Calculated properties

Task: estimate the r2SCAN result for the (111) surface plane of Y2MgCu2 (space group P4/mbm).
Answer: work function Φ 3.33 eV

Q: What does r²SCAN+U give for a neutral O vacancy in CdNi2TeO6 (space group R3) (O-rich)?
A: The E_form is 3.11 eV.

Q: What does r²SCAN+rVV10 give for BaBe(PO4)F (space group Cc)?
A: The average volume per atom is 12.3 Å³/atom.
Experimentally, BaBe(PO4)F (P1) has a volume of 12.49 Å³/atom (diffraction).

Task: estimate the PBEsol result for the (001) surface plane of MgNiIn (space group Fddd) (no spin).
Answer: work function Φ 3.60 eV

Q: What does r2SCAN give for MgAg3Al (space group P4/mmm)?
A: The bulk modulus B is 91 GPa.

Task: estimate the HSE06 result for Mn2VO5 (space group C2/c).
Answer: calculated minimum direct energy gap 1.77 eV

Task: estimate the r2SCAN result for Li9Nb14S28 (space group P-1).
Answer: average volume per atom 17.4 Å³/atom

Task: estimate the r²SCAN+U with 0 eV on Mn result for MnVO4 (space group Imma) (u: Mn 0).
Answer: OER overpotential 0.77 V, ΔG_O* − ΔG_OH* 2.00 eV and ΔG(*OH) 1.12 eV

Task: estimate the r2SCAN result for ScZrC2 (space group R-3m).
Answer: ΔHf -0.66 eV/atom

Q: What does r²SCAN, quasi-harmonic to first order give for Ba4Nb25O40 (space group P2/m)?
A: The mean linear thermal expansion coefficient at 300 K from r2SCAN is 6.9 ×10⁻⁶ K⁻¹, the average linear thermal expansion coefficient from 300 to 1000 K calculated with r2SCAN is 8.0 ×10⁻⁶ K⁻¹, the r2SCAN Grüneisen parameter γ at 300 K is 1.43 and the thermal pressure coefficient αK_T at 300 K calculated with r²SCAN is 3.67 MPa/K.

Q: What does r2SCAN give for Bi2FeAlO6 (space group Pc)?
A: The ΔHf is -1.87 eV/atom.

Q: What does r2SCAN give for ordered AgGa0.5Al0.5O2 (space group P2/c)?
A: The bulk modulus B is 167 GPa.

Task: estimate the r2SCAN result for the (103) surface plane of Hf3OsCu2 (space group P4/mmm).
Answer: E_surf 1.94 J/m²

Q: What does HSE06, as a correction to r²SCAN give for the (100) surface of TlHPO3 (space group P21/c)?
A: The EA (HSE06) is 1.66 eV and the ionization energy (HSE06) is 6.18 eV.

Q: What does r²SCAN+U give for double perovskite Ca2CrWO6?
A: The ρ is 6.02 g/cm3 and the energy relative to the most stable decomposition products is 24 meV/atom.

Q: What does band alignment in G0W0 (on r²SCAN's bands) give for the (110) surface plane of chalcopyrite CdSiP2?
A: The ionisation energy of the most stable surface (G₀W₀) is 6.20 eV and the depth of the G0W0 conduction band minimum below the vacuum level at the most stable surface is 4.11 eV.

Q: What does a learned potential, on slabs that it relaxed and DFT didn't give for DyAlO3 (space group Pnma)?
A: The area-weighted surface energy of the Wulff shape (MLIP-relaxed slabs, no DFT relaxation) is 1.76 J/m², the relative area of the predominant {hkl} family on the equilibrium crystal shape (ECS), from MLIP-optimized slabs without DFT reoptimization is 51 %, the equilibrium morphology flatness from MLFF-optimised slabs without DFT re-optimisation is 1.02, the equilibrium morphology elongation (slabs optimised with an ML potential, not with DFT) is 1.05 and the Wulff shape sphericity (MLIP-relaxed slabs, no DFT relaxation) is 0.939.

Task: estimate the r²SCAN+rVV10 result for the (131) surface of Sc6Bi5Te (space group C2/m).
Answer: E_surf 0.63 J/m²

Q: What does r²SCAN+U give for the (130) surface plane of Pb2V3O9 (space group Cc) (remark: may be polar)?
A: The E_surf is 0.66 J/m².

Q: What does r2SCAN give for the (11-20) surface plane of Sc4Pd3In (space group R-3m)?
A: The work function Φ is 3.70 eV.

Q: What does r2SCAN give for a neutral O-site vacancy (VO) in Bi3(TeO6)(BO3) (space group P63)?
A: The net moment change per monovacancy (ΔM_vac) is 0.00 μB.

Q: What does r²SCAN+rVV10 give for Sc5SiTe5 (space group C2/m)?
A: The ρ is 5.13 g/cm3, the energy relative to the most stable decomposition products is 34 meV/atom, the cohesive energy (E_coh) is 4.78 eV/atom and the density of states at the Fermi energy is 0.27 per eV per atom.

Q: What does r²SCAN+rVV10 give for CaZn2Sb2 (space group P-3m1)?
A: The average volume per atom is 25.1 Å³/atom.
Experiment gives it a volume of 25.50 Å³/atom (diffraction).

Task: estimate the r²SCAN+U result for Ni2Ge3O8 (space group C2/m).
Answer: ΔHf -1.66 eV/atom